DFT results

* Tl3BS3 (space group P21/m, no. 11): r2SCAN volume 26 Å³ per atom [measured: volume 24.98 Å³/atom (diffraction)]
* Ba2Si5N8 (space group Pmn21): r2SCAN volume 13 Å³ per atom